DFT results

* Al1 Ga1 O3, free-standing 2D crystal: DFT (PBEsol) length of lattice vector a 2.973 angstrom, average nearest-neighbor distance 1.823 angstrom, separation of the outermost nuclei along the surface normal 4.429 angstrom
* CoFe2O4 in Fd-3m, +1.5% biaxial strain in the (001) plane: SevenNet-0 (machine-learned potential) energy difference ΔE with respect to the unstrained lattice 2.241 meV per atom, half-trace of the in-plane stress tensor (compression negative) 2.119 GPa
* Ba2 Co1 O6 Tl2 in Cm, #8: PBE+U formation energy from the elements -1.85 eV/atom
* ordered In₀.₅Ga₀.₅As in P4̄m2, #115, fixed InGaP₂ cell: DFT-LDA lowest q = 0 optical phonon frequency ν_opt (minus sign if imaginary) 35.04 cm⁻¹
* ordered GeS₀.₂Te₀.₈ in I4/mmm, #139: DFT (PBE) formation energy from the elements -0.06 eV/atom
* chalcopyrite lithium indium telluride: DFT (PBEsol) volume 32.4 Å³/atom
* Hf1 O5 W1 in Cc, #9: SevenNet-l3i5 (machine-learned potential) volume 12.7 Å³/atom
* Au3 Pb1 in Fm3̄m, #225: DFT (PBEsol) lowest q = 0 optical phonon frequency ν_opt (minus sign if imaginary) 73.53 cm⁻¹
* C5 Si3 Ta2 in R3m, #160: PET-OMat-S (machine-learned potential) volume 12.0 Å³/atom
* trimanganese carbide in Pnma, #62: DFT-LDA (remark: doubtful) D_calc 8.508 g cm⁻³, lattice parameter b 6.535 angstrom, c 4.361 angstrom [experiment: density 7.53 g/cm³ (X-ray), a = 5.08, b = 6.772, c = 4.53 Å (experimental cell quoted in Table S5, on the paper's own axes)]
* Si4 Ta1 Ti3 in Pmmm, #47, uniaxial [001] strain of -1.2%: DFT (PBEsol) density of electronic states g(E) within roughly 0.2 eV on either side of the Fermi level 0.588 states/eV per atom, energy difference ΔE with respect to the unstrained lattice 0.945 meV per atom, stress along the uniaxial loading direction (positive for tension) -1.702 GPa
* Ba1 In1 O6 Sr1 Ta1 in F4̄3m, #216: DFT (PBE) formation energy from the elements -2.66 eV/atom
* Ba1 O6 Sn1 Sr1 Zr1 in F4̄3m, #216: DFT (PBE) calculated smallest valence-to-conduction band gap at the same k-point 3.707 eV
* zirconium triselenide in P2₁/m, #11, uniaxial [100] strain of +1.5%: r2SCAN+D3(BJ) calculated VBM–CBM gap 0.69 eV [experiment: unstrained ZrSe3 (ZrSe3 type, P21/m): optical gap 1.25 eV]
* C1 Ga3 Ni9 in P4/mmm, #123, under biaxial strain of -0.75% in the (001) plane: PET-OMat-S (machine-learned potential) volume 11.1 Å³/atom
* zinc-blende GaN in F-43m: AM05 calculated smallest valence-to-conduction band gap at the same k-point 1.814 eV [experiment: band gap 3.3 eV (zincblende, 0 K)]
* CuAlTe2 in P3m1: r2SCAN+D3(BJ) volume 27.1 Å³/atom
* I1 Mg1 S2 Sc1 in I4̄m2, #119, +1.5% biaxial (001) strain at constant perpendicular cell length: PET-MAD-S 1.6 (machine-learned potential) energy difference ΔE with respect to the unstrained lattice 3.762 meV per atom, half-trace of the in-plane stress tensor (compression negative) 1.428 GPa
* Al1 B3 N4 in Imm2, #44, P = 3 GPa: HSE03 calculated smallest valence-to-conduction band gap at the same k-point 3.833 eV
* PbCdSe2 in R3m: DFT (r2SCAN) calculated smallest valence-to-conduction band gap at the same k-point 1.560 eV
* tantalum pentoxide in I4/mmm, #139: DFT (PBE) volume 18.8 Å³/atom [experiment: Ta2O5 (Pmmm): volume 12.73 Å³/atom (diffraction)]
* Hf1 O8 Ti1 Zr2 in Cmmm, #65, under biaxial strain of -2% in the (001) plane: DFT (PBE) volume 12.0 Å³/atom
* InGaNSb in R3m, +1.6% biaxial strain in the (0001) plane: DFT (PBEsol) relative change in the (0001) interplanar spacing -1.076 %
* Nb2 S5 Se2 Te1 W2 in Pm, #6: GFN1-xTB (tight binding) (remark: doubtful: it relaxed to a cell whose proportions differ from the given one's by over 8%) density of electronic states g(E) within roughly 0.4 eV on either side of the Fermi level 0.455 states/eV per atom